DFT results

Task: estimate the PET-OMat-S (machine-learned potential) result for tetragonal Mg₁₄CuCoO₁₆ in P4/mmm (biaxially strained by -4.5% in the (001) plane, cell otherwise fixed).
Answer: strain energy per atom 48.31 meV/atom and average in-plane stress (σxx + σyy)/2 (tensile > 0) -20.47 GPa

Q: What does MACE-MPA-0 (machine-learned potential) give for Ni2Cu3 in C2/m (+1% biaxial strain in the (001) plane)?
A: The strain energy per atom is 1.424 meV/atom and the average in-plane stress (σxx + σyy)/2 (tensile > 0) is 1.945 GPa.

Task: estimate the PBE result for rhombohedral HfNb in R3̄m.
Answer: heat of formation 0.22 eV atom⁻¹

Task: estimate the LDA result for orthorhombic Ga₄P₃As in Amm2.
Answer: heat of formation -0.38 eV atom⁻¹

Task: estimate the LDA result for monoclinic Hf₂GeSiO₈ in C2/m.
Answer: mean atomic volume 10.3 Å3/atom

Task: estimate the PET-OMAD-S (machine-learned potential) result for rock-salt AgCl in Fm-3m (+3.38% shear strain between [110] and [001]).
Answer: strain energy per atom 0.348 meV/atom and shear stress τ 0.160 GPa

Q: What does PBEsol give for a two-dimensional crystal of Sn₃Se₅S (biaxial in-plane strain ε = +1%)?
A: The nearest-neighbor distance averaged over all atoms is 2.665 Å, the thickness between the outermost atoms is 3.167 Å, the shortest Sn–neighbor distance in the first coordination shell is 2.604 Å and the d_max from Sn to its first coordination shell is 2.724 Å.

Q: What does PBE give for tetragonal InYAl₂N₄ in P4̄2m ((110) in-plane biaxial strain of +1%)?
A: The directionally averaged hole effective mass (harmonic mean) is 1.432 m₀, the strain energy per atom is 2.157 meV/atom and the average in-plane stress (σxx + σyy)/2 (tensile > 0) is 2.835 GPa.

Task: estimate the PBEsol result for rhombohedral silver metaphosphate in R3m (remark: without LO-TO splitting).
Answer: highest-frequency Γ mode without LO–TO splitting 1202 cm⁻¹

Q: What does PET-MAD-S 1.6 (machine-learned potential) give for orthorhombic HfNb₇C₂N₆ in Pmm2 (at 10 GPa)?
A: The mean atomic volume is 10.6 Å3/atom.

Q: What does RPBE give for orthorhombic Ni₂GaAs in Pmc2₁ (biaxially strained by +2% in the (001) plane, cell otherwise fixed)?
A: The density of states within about 0.2 eV of the Fermi energy is 0.381 states/eV per atom.

Task: estimate the r2SCAN result for monoclinic Sr₂ScVO₆ in P2₁/c.
Answer: net spin moment 0.00 μB per atom

Task: estimate the PBE result for tetragonal Pb₂NbSnO₆ in P4/mmm.
Answer: lowest Γ-point phonon frequency excluding acoustic modes (imaginary reported as negative) -118.9 cm⁻¹

Task: estimate the LDA result for orthorhombic Ni₃Pd in Pmmn (ferromagnetic order).
Answer: calculated band-gap energy 0.00 eV

Task: estimate the PW91 result for orthorhombic CoPdGe₂ in Pmn2₁ (+3% uniaxial deformation along [100], cell otherwise fixed).
Answer: calculated band-gap energy 0.00 eV

Task: estimate the PBEsol result for tetragonal ScCu₂PS₂ in I4/mmm (uniaxially strained by -3% along [100]).
Answer: c 15.89 Å, density ρ 4.217 g/cm³, nearest-neighbor distance averaged over all atoms 2.381 Å, shortest S–neighbor distance in the first coordination shell 2.285 Å and d_max from S to its first coordination shell 2.587 Å

Task: estimate the MACE-MPA-0 (machine-learned potential) result for hexagonal SrMg₃ in P6₃/mmc ((0001) in-plane biaxial strain of +2.25%).
Answer: strain energy per atom 2.974 meV/atom and average in-plane stress (σxx + σyy)/2 (tensile > 0) 0.675 GPa

Q: What does PW91 give for trigonal NiAs₂O₆ in P3̄1m ((0001) in-plane biaxial strain of +2%)?
A: The net spin moment is 0.22 μB per atom.

Task: estimate the GFN1-xTB (tight binding) result for 21R-silicon carbide in R3m.
Answer: electron effective mass 0.57 m₀
As measured, SiC (phase not stated) has an electron mass of 0.6 m_e.

Task: estimate the PBEsol result for LiMnAs in P4/nmm (+0.5% biaxial strain in the (001) plane).
Answer: mean atomic volume 16.9 Å3/atom
As measured, unstrained LiMnAs (P4/nmm) has a volume of 18.72 Å³/atom (diffraction).

Task: estimate the r2SCAN+D3(BJ) result for tetragonal SbAlP₂ in P4̄m2 (in the GaAlP₂ lattice).
Answer: density of states within about 0.2 eV of the Fermi energy 0.466 states/eV per atom and ⟨vF⟩ 5.992 10⁵ m/s

Q: What does GLLB-SC give for a two-dimensional crystal of platinum diselenide?
A: The directionally averaged hole effective mass (harmonic mean) is 1.531 m₀.

Task: estimate the r2SCAN result for NaBiTe2 in P4/mmm.
Answer: calculated band-gap energy 0.00 eV

Q: What does PBEsol give for trigonal InY₂AlN₄ in P3m1 (P3m1 ordering, 20% unlike pairs)?
A: The density ρ is 5.080 g/cm³, the nearest-neighbor distance averaged over all atoms is 2.089 Å, the cell parameter a is 3.557 Å and the c is 22.41 Å.

Task: estimate the LDA result for tetragonal Cd₈SnSiGe₂ in I4/mmm.
Answer: heat of formation 0.14 eV atom⁻¹

Task: estimate the HSE06 result for tetragonal Sr₂ZrRuO₆ in I4/m ((001) in-plane biaxial strain of -4.5%) (remark: doubtful: the run may have ended in a false, metastable or unconverged electronic or spin state).
Answer: calculated band-gap energy 0.00 eV

Task: estimate the PBEsol result for cubic Ti₃NiSi₈ in Pm3̄m.
Answer: mean atomic volume 16.2 Å3/atom

Task: estimate the PBEsol result for rhombohedral SnSiC₂ in R3m (in the PbSiC₂ lattice) (remark: without LO-TO splitting).
Answer: highest-frequency Γ mode without LO–TO splitting 730 cm⁻¹

Q: What does GFN1-xTB (tight binding) give for orthorhombic WMo₃S₈ in Pmm2 ((010) in-plane biaxial strain of +3%) (remark: doubtful: it relaxed to a cell whose proportions differ from the given one's by over 8%)?
A: The mean atomic volume is 18.5 Å3/atom.

Task: estimate the PBE result for hexagonal Ca₃TiCAs₂ in P6̄m2 (at 1 GPa) (remark: not the ground state).
Answer: cell parameter a 3.782 Å, c 12.90 Å, density ρ 3.429 g/cm³, nearest-neighbor distance averaged over all atoms 2.614 Å, shortest Ca–neighbor distance in the first coordination shell 2.648 Å and d_max from Ca to its first coordination shell 2.949 Å

Q: What does PET-MAD-S 1.6 (machine-learned potential) give for InAlSb2 in P-4m2 (-0.5% uniaxial strain along [100])?
A: The mean atomic volume is 32.1 Å3/atom.

Task: estimate the PBE result for hexagonal TaNbN₂ in P6̄ ((0001) in-plane biaxial strain of -2.4%).
Answer: density of states within about 0.4 eV of the Fermi energy 0.139 states/eV per atom and average in-plane stress (σxx + σyy)/2 (tensile > 0) -15.73 GPa